Simulation summary

With HSE, we obtain for V substituting for Sn in BaLa2SnO6 [P21/c] (1 in 4) a computed maximum gap around the Fermi energy of 3.206 eV, a computed energy separation between the highest filled and lowest empty states of 3.206 eV, a total magnetization of the cell of 1 μ_B and a maximum atom-resolved spin moment of 0.856 μ_B.
With HSE, we obtain for Au3VSe4 [P-43m] a computed maximum gap around the Fermi energy of 1.358 eV and a computed energy separation between the highest filled and lowest empty states of 1.358 eV.
With DD-r2SCANH, we obtain for Te substituting for Br (site 1 of 2) in Tl2ReBr6 [C2/m] (1 in 24) (remark: not the ground state; doubtful) a computed maximum gap around the Fermi energy of 1.031 eV, a computed energy separation between the highest filled and lowest empty states of 1.031 eV, a total magnetization of the cell of 9 μ_B and a maximum atom-resolved spin moment of 2.649 μ_B.
Calculations on K_{Cs} in CsRbZn2P2 [P-3m1] (1 in 4) with LDA yield a computed maximum gap around the Fermi energy of 0.388 eV and a computed energy separation between the highest filled and lowest empty states of 0.388 eV.
With r²SCAN, we obtain for Mg_{Ag} in Ag2CdSnS3Se [Cm] (1 in 8) (remark: doubtful) a computed maximum gap around the Fermi energy of 0.570 eV.
Calculations on BaMg2SbBi [P3m1] with r²SCAN yield a computed maximum gap around the Fermi energy of 1.117 eV and a computed energy separation between the highest filled and lowest empty states of 1.117 eV.
With HSE, we obtain for B_{Si} (site 1 of 4) in ordered Ge0.75Si0.25 [P3m1] (1 in 12) a computed maximum gap around the Fermi energy of 0.759 eV and a computed energy separation between the highest filled and lowest empty states of 0.000 eV.
Calculations on Hf2ZrS4Se2 [P-3m1] with r2SCAN+D3(BJ) yield a computed maximum gap around the Fermi energy of 0.425 eV and a computed energy separation between the highest filled and lowest empty states of 0.425 eV.
Calculations on Ba substituting for Sc in wolframite-type ScNbO4 [P2/c] (1 in 4) with HSE yield a computed maximum gap around the Fermi energy of 2.471 eV, a computed energy separation between the highest filled and lowest empty states of 2.007 eV, a total magnetization of the cell of 1 μ_B and a maximum atom-resolved spin moment of 0.494 μ_B. When undoped ScNbO4 (monoclinic wolframite-type, P2/c) is measured, the band gap is 4.8 eV (powder, UV-vis diffuse reflectance).
With DSH, we obtain for Ir substituting for Si in SiO2 [P6322] (1 in 12) (remark: doubtful) a computed maximum gap around the Fermi energy of 6.159 eV. As measured, undoped SiO2 (amorphous, fused silica) has a band gap of 9.0 eV (298 K).
Calculations on Sc substituting for Zr in ZrSn2O6 [P-31m] (1 in 6) with DSH (remark: doubtful: the k-mesh, or the interpolation on it, may be too coarse) yield a computed maximum gap around the Fermi energy of 4.937 eV and a computed energy separation between the highest filled and lowest empty states of 0.755 eV.
Calculations on Ga_{Zn} in CdHg2ZnS4 [I-42m] (1 in 4) with SG4 yield a computed maximum gap around the Fermi energy of 0.338 eV and a computed energy separation between the highest filled and lowest empty states of 0.000 eV.
Calculations on Li2CO3 [P63/mcm] with DD-PBE0 yield a computed maximum gap around the Fermi energy of 8.160 eV and a computed energy separation between the highest filled and lowest empty states of 8.160 eV. When Li2CO3 (C2/c) is measured, the optical gap is 7.5 eV (roughly, between 7.1 and 7.6 eV by the onset's assumed shape, at 295 K, by reflection electron energy loss spectroscopy).
With LC-ωPBE, we obtain for Li_{i}^{0} in TlGeVCl6 [P312] (27-atom cell) (remark: doubtful: the run may have ended in a false, metastable or unconverged electronic or spin state) a computed maximum gap around the Fermi energy of 3.215 eV, a computed energy separation between the highest filled and lowest empty states of 0.000 eV and a maximum atom-resolved spin moment of 2.138 μ_B.
Calculations on S substituting for O (site 2 of 2) in Y3ScO6 [R-3] (1 in 24) with HSE yield a computed maximum gap around the Fermi energy of 5.372 eV and a computed energy separation between the highest filled and lowest empty states of 5.372 eV.
With r²SCAN, we obtain for KAgCdS2 [P2/c] a computed maximum gap around the Fermi energy of 2.359 eV and a computed energy separation between the highest filled and lowest empty states of 2.359 eV. Measurements on KAgCdS2 (alloy, P-3m1) find a band gap of 1.92 eV (diffuse reflectance).